Calculated properties

With SevenNet-0 (machine-learned potential), we obtain for tausonite (SrTiO3) (-2.4% uniaxial strain along [111]) a volume per atom of 12 Å³ per atom. In experiments on unstrained SrTiO3 (Pm-3m), the volume is 11.91 Å³/atom (diffraction).
With PBE+D3(BJ), we obtain for CuO (space group P63/mmc) (at 4.5 GPa) a volume per atom of 12 Å³ per atom. When CuO (C2/c) at ambient pressure is measured, the volume is 10.13 Å³/atom (diffraction).
Calculations on wurtzite GaN (+1.6% biaxial strain in the (11-20) plane) with Stillinger-Weber (force field) yield an E_strained − E_unstrained of 7.027 meV atom⁻¹ and an avg. in-plane stress (+ = tension) of 6.061 GPa.
With PBEsol, we obtain for Fe2YSi2 (space group I4/mmm) (on the lattice of Fe2ZrSi2) an average nearest-neighbor distance of 2.352 Å and an avg. NN distance at the Y site (16 neighbors) of 2.974 Å.
With PBEsol, we obtain for In6PAs2Sb3 (space group P3m1) a volume per atom of 31 Å³ per atom.
With PW91, we obtain for InScN2 (space group P3m1) a CBM effective mass of 0.21 m_0.
Calculations on a 2D slab of NbW2S5Se (-3% uniaxial strain along a shortest lattice vector) with PBEsol yield a calculated Eg of 0.0 eV.
With PET-MAD-S 1.6 (machine-learned potential), we obtain for B3NPAs (space group P3m1) an elastic tensor component C44 of 133.8 GPa, a νH of 0.270, an estimated Vickers hardness (empirical correlation) of 15.49 GPa, a longitudinal sound speed in the polycrystalline material of 8.980 km/s, a S-wave velocity of the polycrystalline material of 5.043 km/s and a Debye temperature from elastic wave velocities of 764.2 K.
Calculations on K2NaNb3Se9 (space group P3m1) with rSCAN (remark: doubtful: it includes the strain energy of another functional's geometry) yield an E_form of -0.9 eV per atom.
With r²SCAN, we obtain for NbWMo2Ge8 (space group Pmmm) (+2% uniaxial strain along [100]) an electronic density of states near the Fermi level (within about 0.4 eV) of 0.258 states/eV per atom.
Calculations on Sc2Mo4Al3C3 (space group Cmcm) (-0.8% biaxial strain in the (001) plane) with PBE yield a volume per atom of 14 Å³ per atom.
With PET-OMat-S+D3(BJ) (machine-learned potential), we obtain for rhombohedral perovskite LaAlO3 (+1% biaxial strain in the (0001) plane) (remark: without LO-TO splitting) an ω_max(Γ) of 735 cm^-1.